DFT results

B3LYP predicts that Cd4HgZnSe6 (P3m1) has a calculated electronic band gap of 1.40 eV.
HSE06 predicts that Cd5S2Se3 (I4/mmm) ([001] axis strained uniaxially by -3.6%) has a calculated lowest direct band-gap energy E_dir of 1.274 eV.
r²SCAN predicts that TlScO2 (Ima2) has a volume per atom of 18.1 Å^3/atom.
LDA gives FeSi (F-43m) (remark: doubtful) an energy relative to the P213 phase of 1390 meV per atom.
PBEsol gives Mg2TiVIr2Zn2 (P-4m2) a volume per atom of 14.5 Å^3/atom.
RPA@PBEsol gives L12 TiPd3 (remark: doubtful: it includes the strain energy of another functional's geometry) a ΔH_f of -0.69 eV per atom. Experiment gives TiPd3 (P63/mmc) a formation enthalpy of -260 kJ/mol (powder, direct synthesis calorimetry).
PBEsol predicts that monoclinic Ag2CO3 ([001] axis strained uniaxially by -1%) (remark: doubtful: it relaxed to a cell whose proportions differ from the given one's by over 8%) has a reciprocal of the direction-averaged inverse hole effective mass of 1.066 mₑ, a strain energy of 0.170 meV per atom and a tension-positive uniaxial stress of -0.367 GPa.
PBEsol gives Co4Ga (I4/m) (-3.6% biaxial strain parallel to (001)) a strain energy of 24.83 meV per atom and a mean biaxial stress (tension positive) of -11.30 GPa.
PBEsol predicts that Mn2RuAuSb2 (P-4m2) has a net magnetization of 1.18 Bohr magnetons per atom.
vdW-DF-cx predicts that TiNbSb (P4/nmm) has a transverse sound velocity v_t of the polycrystalline aggregate of 3.213 km s⁻¹ and a Debye temperature derived from elastic moduli of 402.2 K.
AM05 gives BaMg2Ni3 (P4/mmm) (remark: doubtful: it includes the strain energy of another functional's geometry) a ΔH_f of 0.14 eV per atom.
PBEsol gives Ba3RhC3N3 (P63/m) (+0.8% uniaxial strain along [11-20]) a calculated lowest direct band-gap energy E_dir of 1.141 eV.
LDA predicts that TlVS2O8 (C2/m) (remark: doubtful: it includes the strain energy of another functional's geometry) has a ΔH_f of -1.78 eV per atom.
GFN1-xTB (tight binding) predicts that CV2 (P-3m1) (+2% biaxial strain parallel to (11-20)) has a strain energy of 10.77 meV per atom and a mean biaxial stress (tension positive) of 4.537 GPa.
r²SCAN+rVV10 gives LaInH6 (R-3m) a volume per atom of 10.8 Å^3/atom.
PET-OMat-S+D3(BJ) (machine-learned potential) gives C8H12S4 (P-1) a volume per atom of 10.6 Å^3/atom.
PBEsol gives TaHf2Cr4Mo (Pmmm) (fixed TaNb2Cr4Mo cell) a N(E) within ~0.2 eV of E_F of 1.101 states/eV per atom, a G_Hill of 55.21 GPa, an isotropic Young's modulus in the Voigt–Reuss–Hill (VRH) scheme of 153.4 GPa, a polycrystalline Poisson's ratio ν (Hill average) of 0.389, a longitudinal sound velocity v_l (polycrystalline) of 4.958 km s⁻¹ and a transverse sound velocity v_t of the polycrystalline aggregate of 2.113 km s⁻¹.
PBEsol gives MgZn5SiO8 (Immm) an electron effective mass of 0.26 mₑ.
MS-PBEl gives W3Mo3Ni2 (P4mm) a N(E) within ~0.2 eV of E_F of 0.797 states/eV per atom.
PBEsol+SOC gives UPtSb (P6_3/mmc) (remark: doubtful: this method may have relaxed the cell to another structure than the given one) a N(E) within ~0.2 eV of E_F of 1.541 states/eV per atom.
LDA predicts that ScAgCd2 (Fm-3m) has a volume per atom of 18.0 Å^3/atom.
r²SCAN gives Al4NAs2Sb (R3m) a ΔH_f of -0.38 eV per atom.
PET-MAD-S 1.6 (machine-learned potential) gives AlSiO3 (P-31m) a volume per atom of 10.7 Å^3/atom.
r²SCAN predicts that alpha-LiNbWO6 has a strong-absorption onset (α = 10 μm⁻¹) of 3.596 eV, an optical reflectivity at a wavelength of 589 nm of 18.53 %, a n at 589 nm of 2.511, an Im(ñ) at 589 nm of 0.000, a n at 193 nm of 1.353 and an Im(ñ) at 193 nm of 1.250.